{"formula": "α-quartz SiO2", "case": "+0.5% biaxial strain in the (0001) plane", "xc": "Tersoff (force field)", "atomic volume [Å3/atom]": 14, "observed": "unstrained SiO2 (P3121): volume = 12.58 Å³/atom (diffraction)"}
{"formula": "TiV3O8", "sg": "Pmm2", "xc": "GGA-PBE", "remark": "doubtful: the cells may differ in a second way, such as a distortion that only some of them made, so their differences needn't come from the stated change", "atomic volume [Å3/atom]": 10}
{"formula": "VO2", "sg": "I41/amd", "xc": "GGA-PBE", "atomic volume [Å3/atom]": 11, "observed": "VO2 (P21/c): volume = 9.84 Å³/atom (diffraction)"}
{"formula": "Bi4PO4Cl", "sg": "C2/m", "xc": "MACE-MPA-0 (machine-learned potential)", "atomic volume [Å3/atom]": 20}